Calculated properties

Ca<sub>8</sub>Bi<sub>5</sub>S (space group I-4), neutral bismuth vacancy (VBi) (site 1 of 2), 28-atom host supercell | WC (remark: doubtful: the average over energy may be far from the value at the Fermi level itself, and can even change the other way) | density of states within about 0.4 eV of the Fermi energy 0.128 states/eV per atom
ordered GaP<sub>0.5</sub>As<sub>0.5</sub> (space group Pm), tin replacing phosphorus (SnP) (site 1 of 4), 1 of 8 replaced | r2SCANh | computed largest energy gap near the Fermi level 0.600 eV | computed gap between the highest occupied and lowest unoccupied levels 0.000 eV [experiment: undoped GaP0.5As0.5 (alloy, F-43m): band gap 2.05 eV]
CaIn<sub>2</sub>TeS<sub>3</sub> (space group C2) | GAM (remark: doubtful: it includes the strain energy of another functional's geometry) | enthalpy of mixing ΔH<sub>mix</sub> from the I422 end members CaIn<sub>2</sub>Te<sub>4</sub> and CaIn<sub>2</sub>S<sub>4</sub> 9.403 meV atom⁻¹
SrPt<sub>2</sub>Zn<sub>3</sub> (space group P6/mmm) | PBEsol | density of states within about 0.4 eV of the Fermi energy 0.362 states/eV per atom
Y2TiNbSi2 (space group P-4m2), neutral Si vacancy, 24-atom cell, from the pure elements | r²SCAN | defect formation energy 3.49 eV
InGa6As7 (space group Imm2), Ge substituting for Ga (site 2 of 3), 1 in 12 | HSE06 (remark: doubtful: it includes the strain energy of another functional's geometry) | ΔE<sub>sub</sub> 1.75 eV
Sr5AgZn4 (space group P4/mmm), (101) surface, 7.5 Å film | r²SCAN | work function φ 3.04 eV
MnCo<sub>2</sub>Sn (space group Fm-3m), bismuth replacing tin (BiSn), 1 of 8 replaced | AM05 (remark: doubtful) | total magnetization of the cell 41.18 Bohr magnetons
Hf3ZrO8 (space group Pm) | rMS-RPBEl | conduction-band effective mass 0.96 m_0
Ir<sub>3</sub>Rh<sub>3</sub>Pt (space group R-3) | HSE06 | computed E<sub>g</sub> 0.00 eV
AgInTe2 (space group I-42d) | r²SCAN | average volume per atom 34.1 Å^3/atom [experiment: volume 33.02 Å³/atom (diffraction)]
Nb<sub>2</sub>Te<sub>3</sub> (110) surface (space group P2<sub>1</sub>/m), film 9.5 angstroms in thickness | r²SCAN | specific surface energy 0.82 J/m^2
Y<sub>4</sub>SiSeS<sub>2</sub> (space group P2/m), nitrogen replacing sulfur (NS) (site 1 of 2), 25% N doping | HSE06 | density of states within about 0.4 eV of the Fermi energy 0.261 states/eV per atom
Ca<sub>2</sub>RuZn<sub>3</sub> (space group R-3m), lanthanum replacing calcium (LaCa), 1 of 8 replaced | HSE06 | density of states within about 0.4 eV of the Fermi energy 0.433 states/eV per atom
MgPbS<sub>2</sub> (space group R-3m) | PBEsol | conduction-band effective mass 0.30 m_0
ordered W<sub>0.375</sub>Mo<sub>0.625</sub> (space group P4mm), lead replacing molybdenum (PbMo) (site 2 of 4), 1 of 20 replaced | r2SCAN+rVV10 | density of states within about 0.4 eV of the Fermi energy 0.498 states/eV per atom